Simulation summary

formula, symmetry, case, theory, remark, result, experimental value
MoHf, "Cmmm, No. 65", -, DFT (PBE), -, volume 18.4 Å³/atom, -
GeSiC2, P63mc, -, DFT (PBEsol), -, formation energy 0.06 eV/atom, -
InPdLaO4, "I4mm, No. 107", at a pressure of 16 GPa, DFT (PBE), doubtful, density of states within about 0.2 eV of the Fermi level 0.077 states/eV per atom, -
CuCoNb, "Imma, No. 74", uniaxial strain ε = +1.2% along [001], r2SCAN meta-GGA, -, net magnetic moment 0.73 μB/atom, -
zinc blende ZnS, -, -, DFT (PBEsol), -, Poisson's ratio (Hill average) 0.307; longitudinal speed of sound in a polycrystal 5.464 km/s; transverse speed of sound in a polycrystal 2.883 km/s; elastic Debye temperature 358.1 K, "Poisson's ratio = 0.29 (sphalerite, CVD material), longitudinal speed of sound = 5.398 km/s (295 K, Voigt-Reuss-Hill average of measured elastic constants), transverse speed of sound = 2.56 km/s (sphalerite, mean value for mineral), Debye temperature = 315 K (zincblende)"
RhCo3, P-6m2, +1.2% uniaxial strain along [0001], DFT (PBEsol), -, mean transverse strain -0.266 %, -
MoWS2Te2, "P-6m2, No. 187", uniaxial strain ε = -1% along [0001], DFT-LDA, -, volume 19.9 Å³/atom, -
Co2GeSi, "Pmn2_1, No. 31", -, RPBE, -, volume 12.7 Å³/atom, -